Computed values

Ag₃Mg (100) surface in I4/mmm, no. 139, 4.1 Å slab by revPBE+D3(BJ) => work function 4.02 eV
Al₃Ni₂Co in P-3m1, no. 164 by PET-OMat-S (machine-learned potential) => formation energy referenced to the Pm-3m phases of NiAl and CoAl 22.64 meV per atom
AlSc₂Mg (110) surface in Fm-3m, no. 225, 4.9 Å slab by GGA-PBE => work function 3.92 eV
ZnNaSb in P4/nmm, no. 129 by r²SCAN => a-axis length 4.421 Å, unit cell dimension c 7.424 Å, ρ 4.810 g/cm3, ⟨dNN⟩ 2.916 Å, minimum nearest-neighbour distance 2.762 Å; vs experiment: a = 4.42, c = 7.478 Å (tetragonal PbClF (Cu2Sb) type, single crystal, 173 K, single-crystal X-ray diffraction)
HgCdTe₂ (11-20) surface in P3m1, no. 156, 6.9 Å slab by PBE+D3 => ionization potential (IP) 5.23 eV
Ti₃GaBe₂ in P-3m1, no. 164 by GGA-PBE => average DOS within approximately ±0.4 eV of the Fermi level 0.693 states/eV per atom
HfZrZn2 in P4mm, (110) surface, 6.5 Å film by GGA-PBE => average DOS within approximately ±0.2 eV of the Fermi level 1.143 states/eV per atom
CuSe₂ (001) surface in Pa-3, no. 205, 9.1 Å slab by LDA => average DOS within approximately ±0.2 eV of the Fermi level 0.645 states/eV per atom